Within LDA, Ga2InTe2Se (#8) is found to have a hole eff. mass (directional harmonic avg.) of 0.515 m0.
Al2GaBN4 (#82) was studied in PET-OMat-S (machine-learned potential), where its C44 equals 192.2 GPa, its isotropic Poisson ratio (VRH) equals 0.224, its Vickers hardness (empirical model) equals 22.04 GPa, its longitudinal sound speed in the polycrystalline material equals 9.973 km s⁻¹, its polycrystalline transverse sound velocity equals 5.947 km s⁻¹ and its Debye temperature from elastic constants equals 922.7 K.
γ-trisilicon tetranitride (#227) (+2.4% uniaxial strain along [001]) was studied in PBEsol, where its wavenumber of the lowest-lying optical phonon at the Brillouin zone centre (negative if imaginary) equals 297.8 cm^-1, its lattice thermal conductivity at 300 K, averaged over x, y and z equals 100.8 W m⁻¹ K⁻¹, its κph(300 K) perpendicular to the c axis equals 103.6 W m⁻¹ K⁻¹, its c-axis κ_lat at 300 K equals 95.13 W m⁻¹ K⁻¹ and its Tr(κL)/3 at 300 K with zero isotopic mass variance equals 103.3 W m⁻¹ K⁻¹. Measurements on unstrained Si3N4 (P63/m) find a thermal conductivity of 69 W/(m K) (in the basal plane, 300 K) and a thermal conductivity of 180 W/(m K) (along c, 300 K). Measurements on unstrained Si3N4 (phase not stated) find a thermal conductivity of 20 W/(m K) (ceramic, sintered body).
Within r²SCAN+D3(BJ), LuYO3 (P2/m) is found to have a me* of 0.54 m0.
InPS3 (Immm) was studied in PBEsol, where its mean atomic volume equals 23 Å³ per atom.
Within WC, AuNa4IBrCl (#10) (remark: doubtful) is found to have a hole eff. mass (directional harmonic avg.) of 0.752 m0.
Within LDA, AlTa2Zr3 (#65) (remark: doubtful: it includes the strain energy of another functional's geometry) is found to have a ΔEf of 0.0 eV/atom.
Within PBEsol, ZnMoBa2N (#123) is found to have a ΔEf of -0.1 eV/atom.
PtNiAs2 (#164) was studied in SevenNet-0 (machine-learned potential), where its B0 equals 141 GPa.
Within rVV10, ZrVS3Te (#156) is found to have a near-Fermi-level density of states (DOS, window half-width ≈ 0.2 eV) of 0.478 states/eV per atom, a spin polarisation in the vicinity of the Fermi level of 66.45 %, a VRH shear modulus G of 19.41 GPa, a Hill-averaged Young's modulus of 49.19 GPa, a C11 of 98.15 GPa and a C12 of 32.74 GPa.
Within r2SCAN, Pd3Te2 (#155) is found to have a cell length a of 6.801 angstrom, a lattice parameter c of 8.049 angstrom, a crystallographic density Dx of 8.876 g/cm3 and a mean nearest-neighbor separation of 2.682 angstrom. In the lab, Pd3Te2 (Rh3Te2 type, Cmcm) shows a density of 9.87 g/cm³ (X-ray density, X-ray diffraction).
Mg2BaH6 (#123) was studied in LAK, where its ΔEf equals -0.4 eV/atom.
Within LDA, TcRbF6 (#225) (remark: doubtful: the average over energy may be far from the value at the Fermi level itself, and can even change the other way) is found to have a near-Fermi-level density of states (DOS, window half-width ≈ 0.2 eV) of 2.043 states/eV per atom.
Mo3Si4Ge2 (#5) was studied in HISS (remark: doubtful), where its hole eff. mass (directional harmonic avg.) equals 0.483 m0.
Within SCAN, chalcopyrite silver indium disulfide (#122) (remark: doubtful: it includes the strain energy of another functional's geometry) is found to have a ΔEf of -0.6 eV/atom.
Within PBEsol, TiIr2Ga (I4/mmm) is found to have a (ρλ)_avg over directions of 14.06 10⁻¹⁶ Ω m², an in-plane ρ0 × λ (⊥ c) of 64.62 10⁻¹⁶ Ω m², a bulk resistivity × MFP, c direction of 5.482 10⁻¹⁶ Ω m², an isotropic Poisson ratio (VRH) of 0.307, a longitudinal sound speed in the polycrystalline material of 5.246 km s⁻¹ and a polycrystalline transverse sound velocity of 2.770 km s⁻¹.
BaSbAsO6 (#149) (at 16 GPa) was studied in HSE06, where its mean atomic volume equals 13 Å³ per atom.
Within mBJ, Mg3ZnO4 (Cmmm) is found to have a calculated Eg (direct) of 5.343 eV.
Within optB88-vdW, Nb2W2CN3 (#38) (remark: doubtful: it includes the strain energy of another functional's geometry) is found to have a ΔEf of -0.8 eV/atom.
Within r2SCAN, In3Na2Cl5 (#12) (remark: doubtful) is found to have a me* of 0.39 m0.
Within PBEsol, Zr4Ta (P-1) is found to have a near-Fermi-level density of states (DOS, window half-width ≈ 0.4 eV) of 1.567 states/eV per atom and a highest Γ-point phonon frequency of the simulation cell of 168.1 cm^-1.
CsNa2LaI6 (R3) was studied in LDA+SOC, where its calculated Eg (direct) equals 2.493 eV.
WIr2Ni (I4/mmm) was studied in SCAN (remark: doubtful: it includes the strain energy of another functional's geometry), where its ΔEf equals -0.3 eV/atom.
In2GaZnAu4Eu2 (#21) was studied in MACE-MPA-0 (machine-learned potential), where its ΔEf equals -0.5 eV/atom.
Within PBEsol, PtMo3Nb4 (#47) (+4.5% biaxial strain in the (001) plane) is found to have a near-Fermi-level density of states (DOS, window half-width ≈ 0.2 eV) of 0.723 states/eV per atom, a strain energy of 60.89 meV/atom and a ⟨σ∥⟩ (tension positive) of 12.40 GPa.
Within r2SCAN, LaYGaZn (F-43m) is found to have an EPC constant λ of 0.489 and an electron mean free path at 300 K of 5.071 nm.
TiBi2PbO6 (#146) (on the lattice of PbBi2ZrO6) was studied in PBEsol (remark: without LO-TO splitting), where its top zone-centre optical mode equals 586 cm^-1.
Within HISS+SOC, RbAu2PTe4 (I222) is found to have a mean atomic volume of 36 Å³ per atom.
Cd5SeTe4 (#160) was studied in Stillinger-Weber (force field), where its VRH shear modulus G equals 21.53 GPa, its Hill-averaged Young's modulus equals 55.63 GPa, its C11 equals 75.51 GPa, its C12 equals 30.57 GPa, its C13 equals 27.70 GPa and its C33 equals 78.60 GPa.
Pb5S2Se3 (#160) was studied in r2SCAN, where its mean atomic volume equals 37 Å³ per atom.
Within WC, BaSi (Cmcm) is found to have a near-Fermi-level density of states (DOS, window half-width ≈ 0.2 eV) of 0.346 states/eV per atom.
Within PBEsol, RuTa3CN3 (#6) is found to have a near-Fermi-level density of states (DOS, window half-width ≈ 0.2 eV) of 0.220 states/eV per atom, a VRH shear modulus G of 179.7 GPa, a Hill-averaged Young's modulus of 451.3 GPa, an isotropic Poisson ratio (VRH) of 0.255, a longitudinal sound speed in the polycrystalline material of 6.343 km s⁻¹ and a polycrystalline transverse sound velocity of 3.636 km s⁻¹.